When Sr3Zr3Sn2C2 (space group P-4m2) is calculated with RPBE, the average volume per atom is 24 Å^3/atom. We ran SevenNet-0+D3(BJ) (machine-learned potential) on Pb3Zr2TiO9 (space group Pm, #6) (-2% biaxial strain in the (001) plane) and found that its average volume per atom is 14 Å^3/atom. When Co3Pt2Cu3 (space group P4mm, #99) is calculated with MACE-MPA-0 (machine-learned potential), the average volume per atom is 13 Å^3/atom. We ran DFT (PBEsol) on In2VCS (space group P-6m2, #187) and found that its average volume per atom is 19 Å^3/atom. We ran LAK on GaAs (space group R-3m) and found that its average volume per atom is 24 Å^3/atom. As measured, GaAs (F-43m) has a volume of 22.59 Å³/atom (diffraction). We ran DFT (LDA) on BeTiN2 (space group P-6m2, #187) and found that its average volume per atom is 11 Å^3/atom. We ran PET-OMat-S (machine-learned potential) on TiNbSi4 (space group Amm2) and found that its average volume per atom is 15 Å^3/atom. We ran PET-MAD-S 1.6 (machine-learned potential) on siegenite (CoNi2S4) (-2% biaxial strain in the (100) plane) and found that its average volume per atom is 14 Å^3/atom. When TaNb2CN2 (space group Immm) (+0.5% uniaxial strain along [010]) is calculated with PET-OMAD-S (machine-learned potential), the average volume per atom is 11 Å^3/atom. We ran DFT (PBE) on C54 titanium disilicide and found that its average volume per atom is 14 Å^3/atom. When it is measured, the volume is 14.14 Å³/atom (diffraction). When PtPdSi2 (space group P21/m) is calculated with DFT (r2SCAN), the average volume per atom is 15 Å^3/atom. When Pb2TiNbO6 (space group P4/mmm) (at 15 GPa) is calculated with SevenNet-0 (machine-learned potential), the average volume per atom is 12 Å^3/atom.